Computed values

At the r²SCAN level, a neutral N interstitial in PdIn2 (I4/mcm) (24-atom cell) shows a DOS within ~0.4 eV of E_F of 0.378 states/eV per atom. At the HSE12s level, Nb at the vanadium position in VIr2Co (P4/mmm) (1 out of 8) shows a DOS within ~0.4 eV of E_F of 0.376 states/eV per atom. At the GGA-PBEsol level, a neutral C-on-Ni antisite in Ni3C (P6322) (24-atom cell) shows a DOS within ~0.4 eV of E_F of 0.691 states/eV per atom. At the r²SCAN+rVV10 level, Hf substituting for Ti (site 2 of 2) in Ti2WMoC3 (P1) (1 in 8) shows a DOS within ~0.4 eV of E_F of 0.351 states/eV per atom. According to HSEsol, a neutral C vacancy defect in Ti3SnC (Cmcm) (30 atoms per supercell) has a DOS within ~0.4 eV of E_F of 0.533 states/eV per atom. According to GGA-PBEsol, Fe3Si (P4/mmm) has a DOS within ~0.4 eV of E_F of 0.843 states/eV per atom, a near-E_F spin polarization of 18.68 % and a highest spin magnetic moment among all atomic sites of 2.313 Bohr magnetons. Measurements on Fe3Si (Fm-3m) find an ordered moment of 2.4 μB (for Fe). According to r²SCAN, a neutral Co vacancy defect (site 3 of 5) in LaZrCo10 (Pmmm) (24 atoms per supercell) has a DOS within ~0.4 eV of E_F of 0.970 states/eV per atom, a near-E_F spin polarization of -64.53 %, a total spin moment per cell of 27.42 Bohr magnetons and a highest spin magnetic moment among all atomic sites of 1.732 Bohr magnetons. According to r²SCAN, PdNiAuIn2 (P3m1) has a DOS within ~0.4 eV of E_F of 0.439 states/eV per atom. At the r²SCAN level, a neutral H interstitial in K2OsBr6 (Fm-3m) (36-atom cell) shows a DOS within ~0.4 eV of E_F of 0.371 states/eV per atom, a near-E_F spin polarization of -99.02 %, a total spin moment per cell of 9 Bohr magnetons and a highest spin magnetic moment among all atomic sites of 1.568 Bohr magnetons. According to TM, YPdZn (P31m) has a DOS within ~0.4 eV of E_F of 0.664 states/eV per atom. At the HSEsol level, La6In2NO (Fm-3m) shows a DOS within ~0.4 eV of E_F of 0.401 states/eV per atom. According to r²SCAN+D3(BJ)+SOC, a neutral Y-on-Pt antisite in MgYPt2 (Fm-3m) (32-atom cell) has a DOS within ~0.4 eV of E_F of 0.446 states/eV per atom.